First-principles data

compound	space group	system	theory	remark	maximum zone-center phonon frequency (no LO-TO splitting) [1/cm]	lab value
ordered Al$_{1.5}$Ga$_{0.5}$NAs	Fmm2	-	PET-OMAD-S (machine-learned potential)	without LO-TO splitting	548	-
zirconia	Pca2$_1$	(001)-plane biaxial strain: -1%	GGA-PBEsol	without LO-TO splitting	725	unstrained ZrO2 (monoclinic, P21/c): highest zone-centre phonon = 753 cm⁻¹ (powder, Raman spectroscopy)
ZrNbN$_2$	P3m1	-	PET-MAD-S 1.6 (machine-learned potential)	without LO-TO splitting	527	-
TaNbP2	P-6	-	PET-OMAD-S (machine-learned potential)	without LO-TO splitting	419	-